Calculated properties

compound, space group, case, theory, remark, ΔHf [eV per atom], experiment
IrPtCo2Ni4Si8, Cm, -, MACE-MPA-0 (machine-learned potential), -, -0.56, -
ordered CsIn0.5Al0.5Br0.5Cl2.5, I4mm, -, DFT-PBEsol, -, -1.64, -
KHF2, I4/mcm, -, PBE+D3, -, -2.49, formation enthalpy -927.7 kJ/mol (298.15 K)
SrCu2Sb2, P4/nmm, -, DFT-r2SCAN, -, -0.51, -
La3Sc, Pm-3m, -, DFT (LDA), -, 0.03, -
TiRu2GeO8, Immm, -, SevenNet-0 (machine-learned potential), -, -1.61, -
ordered Hg0.25Zn0.75Te0.25Se0.75, Cm, -, DFT-PBEsol, -, -0.46, -
Cs2SnBrCl5, I4mm, -, DFT (LDA), -, -1.73, -
Nb2AlN3, C2/m, -, DFT-PBEsol, -, -1.19, -
NaCl, -, -, SCAN, doubtful: it includes the strain energy of another functional's geometry, -2.10, "formation enthalpy -411.3 kJ/mol (cubic, 298 K)"
zinc-blende BP, F-43m, -, DFT-PBE, -, -0.43, "formation enthalpy -115 kJ/mol (give or take 0.024, from β-rhombohedral boron and white phosphorus, at 298 K, by fluorine combustion calorimetry)"
LaBr2Cl, Pm, -, DFT-PBE, -, -2.23, -
HfVSe4, P2/m, -, PET-OMat-S (machine-learned potential), doubtful: it includes the strain energy of another functional's geometry, -0.94, -
ordered Hf0.2Ti0.8SSe, P3m1, -, SCAN, doubtful: it includes the strain energy of another functional's geometry, -1.43, -
LaLuY2N3F3, Pm, -, PET-MAD-S 1.6 (machine-learned potential), -, -2.76, -
LiAg, P63/mmc, -, DFT-PBE, -, -0.17, -
NbBiCl, P3m1, "two-dimensional crystal, 1 monolayer", rev-vdW-DF2, -, -0.41, -
Cs2AgTiF6, Fm-3m, -, RPBE, doubtful: it includes the strain energy of another functional's geometry, -2.77, -
TiIn, P4/mmm, -, PBE+rVV10L, doubtful: it includes the strain energy of another functional's geometry, -0.17, -
LiMoC2, R-3m, -, DFT (LDA), doubtful: it includes the strain energy of another functional's geometry, 0.59, -
Au2Ag7InSn2, Amm2, -, DFT-r2SCAN, doubtful: it includes the strain energy of another functional's geometry, 0.07, -
ordered Hf0.5Ti0.5Si2, Amm2, -, PET-OMAD-S (machine-learned potential), -, -0.66, -
InAl3O6, R3, -, PW91, -, -2.70, -
YGa3O6, R3, -, DFT-PBE, -, -2.18, -